Simulation summary

With r²SCAN, we obtain for CoGa3 (space group Cmcm) a volume of 14.2 Å³ per atom. Experimentally, CoGa3 (P42/mnm) has a volume of 15.60 Å³/atom (diffraction). With r2SCAN+rVV10, we obtain for BiHgO2Cl (space group Cmcm) a volume of 18.0 Å³ per atom. Calculations on Ti2Bi (space group I4/mmm) with r2SCAN+rVV10 yield a volume of 20.3 Å³ per atom. Calculations on NdPS (space group Pnma) with r²SCAN yield a volume of 22.1 Å³ per atom. With HSE06+D3, we obtain for chalcopyrite zinc tin arsenide a volume of 24.4 Å³ per atom. In experiments on ZnSnAs2 (I-42d), the volume is 25.04 Å³/atom (diffraction). Calculations on Er2Pt (space group Pnma) with r²SCAN yield a volume of 23.9 Å³ per atom. Experiment gives it a volume of 23.92 Å³/atom (diffraction). With r2SCAN+rVV10, we obtain for K3WP3 (space group Cmc2_1) a volume of 31.1 Å³ per atom. With HSE06+D3, we obtain for BiCdO2Br (space group I4mm) a volume of 18.2 Å³ per atom. Calculations on LaGaGe (space group I4_1md) with r²SCAN yield a volume of 23.4 Å³ per atom. With r2SCAN+rVV10, we obtain for alpha-tantalum hemicarbide a volume of 13.7 Å³ per atom. Measurements on it find a volume of 13.77 Å³/atom (293 K, diffraction). With r2SCAN+rVV10, we obtain for CuGaSiSe4 (space group I-4) a volume of 22.8 Å³ per atom. With r2SCAN+rVV10, we obtain for LiTlO2 (space group R-3m) a volume of 11.7 Å³ per atom. Calculations on HgNbS2 (space group P-6m2) with PBE yield a volume of 22.9 Å³ per atom. With r2SCAN+rVV10, we obtain for CuCdI3 (space group P-31m) a volume of 32.5 Å³ per atom. With r2SCAN+U, we obtain for NaVTeO6 (space group P3) a volume of 12.7 Å³ per atom. Calculations on ThUPt4 (space group P4/nmm) with r²SCAN yield a volume of 20.4 Å³ per atom.